First-principles data

According to DFT-r2SCAN, MgSc2HfS6 in R3 (remark: without LO-TO splitting) has a highest Γ-point phonon frequency of 360 cm⁻¹. According to r2SCAN+U, CrLiAs2O7 in C2, no. 5 (remark: has imaginary modes; without LO-TO splitting) has a highest Γ-point phonon frequency of 940 cm⁻¹. According to DFT-r2SCAN, Sn2Rh in Cmce, no. 64 (remark: without LO-TO splitting) has a highest Γ-point phonon frequency of 205 cm⁻¹. At the r2SCAN+U level, VCaLiF6 in P312, no. 149 (remark: without LO-TO splitting) shows a highest Γ-point phonon frequency of 543 cm⁻¹. At the r2SCAN+U+rVV10 level, niahite (NH4MnPO4·H2O) (remark: has imaginary modes; without LO-TO splitting) shows a highest Γ-point phonon frequency of 3566 cm⁻¹. At the DFT-r2SCAN level, Y2SiP4O15 in P21212, no. 18 (remark: without LO-TO splitting) shows a highest Γ-point phonon frequency of 1239 cm⁻¹. According to r2SCAN+U, SnNiLa2O6 in P21/c, no. 14 (remark: without LO-TO splitting) has a highest Γ-point phonon frequency of 649 cm⁻¹. At the DFT-r2SCAN level, Ca2ZrS4 in Pbam (remark: without LO-TO splitting) shows a highest Γ-point phonon frequency of 340 cm⁻¹. According to DFT-r2SCAN, NbMg2LaN4 in Pmn21, no. 31 (remark: without LO-TO splitting) has a highest Γ-point phonon frequency of 816 cm⁻¹. At the r2SCAN+rVV10 level, Sr2Ca2Sb2O in I4/mmm (remark: without LO-TO splitting) shows a highest Γ-point phonon frequency of 300 cm⁻¹. According to DFT-r2SCAN, MgHfWO6 in P42nm (remark: without LO-TO splitting) has a highest Γ-point phonon frequency of 883 cm⁻¹. According to DFT-r2SCAN, MnYSi in P4/nmm, no. 129 (remark: without LO-TO splitting) has a highest Γ-point phonon frequency of 307 cm⁻¹. According to r2SCAN+U, erythrosiderite (K2FeCl5·H2O) (remark: without LO-TO splitting) has a highest Γ-point phonon frequency of 3496 cm⁻¹. According to r2SCAN+U, β-ferrous sulfate (remark: without LO-TO splitting) has a highest Γ-point phonon frequency of 1208 cm⁻¹. At the DFT-r2SCAN level, SnBi2O5 in Pnma, no. 62 (remark: has imaginary modes; without LO-TO splitting) shows a highest Γ-point phonon frequency of 823 cm⁻¹. According to DFT-r2SCAN, lithium scandium pyrophosphate in P21, no. 4 (remark: without LO-TO splitting) has a highest Γ-point phonon frequency of 1215 cm⁻¹. At the r2SCAN+rVV10 level, AlZnSbTe in R3m, no. 160 (remark: without LO-TO splitting) shows a highest Γ-point phonon frequency of 324 cm⁻¹. When KI (Fm-3m) is measured, the highest zone-centre phonon is 101 cm⁻¹ (film, far-infrared transmission). At the r2SCAN+rVV10 level, NaCl-type potassium iodide (remark: without LO-TO splitting) shows a highest Γ-point phonon frequency of 110 cm⁻¹. According to r2SCAN+U, FeSrN3 in Cmcm, no. 63 (remark: has imaginary modes; without LO-TO splitting) has a highest Γ-point phonon frequency of 1627 cm⁻¹. At the DFT-r2SCAN level, ZnSr2O3 in C2/c, no. 15 (remark: without LO-TO splitting) shows a highest Γ-point phonon frequency of 657 cm⁻¹. At the r2SCAN+rVV10 level, anti-Ruddlesden–Popper Ba4As2O (remark: has imaginary modes; without LO-TO splitting) shows a highest Γ-point phonon frequency of 258 cm⁻¹. At the DFT-r2SCAN level, cubic double perovskite AlSr2SbO6 (remark: has imaginary modes; without LO-TO splitting) shows a highest Γ-point phonon frequency of 822 cm⁻¹. According to r2SCAN+U, Fe4Cu3GdO12 in Im-3, no. 204 (remark: without LO-TO splitting) has a highest Γ-point phonon frequency of 604 cm⁻¹. According to DFT-r2SCAN, Sn2BaO3 in C2/c, no. 15 (remark: has imaginary modes; without LO-TO splitting) has a highest Γ-point phonon frequency of 636 cm⁻¹. According to DFT-r2SCAN, Ba5B4O10F2 in C2/c, no. 15 (remark: without LO-TO splitting) has a highest Γ-point phonon frequency of 1398 cm⁻¹. At the DFT-r2SCAN level, Cs2CaTa6Cl18 in R-3 (remark: without LO-TO splitting) shows a highest Γ-point phonon frequency of 336 cm⁻¹. According to r2SCAN+rVV10, C3H9AlCl3P in P21/m, no. 11 (remark: without LO-TO splitting) has a highest Γ-point phonon frequency of 3141 cm⁻¹. At the DFT-r2SCAN level, BaAg6Se4 in I4/mmm (remark: has imaginary modes; without LO-TO splitting) shows a highest Γ-point phonon frequency of 169 cm⁻¹. According to r2SCAN+U, cubic perovskite lead manganite (remark: has imaginary modes; without LO-TO splitting) has a highest Γ-point phonon frequency of 482 cm⁻¹. According to DFT-r2SCAN, PbTi2C in P63/mmc, no. 194 (remark: without LO-TO splitting) has a highest Γ-point phonon frequency of 603 cm⁻¹. According to r2SCAN+U, MnNiDy2O6 double perovskite (remark: without LO-TO splitting) has a highest Γ-point phonon frequency of 650 cm⁻¹. According to DFT-r2SCAN, Er2Ru2O7 in Fd-3m (remark: without LO-TO splitting) has a highest Γ-point phonon frequency of 712 cm⁻¹.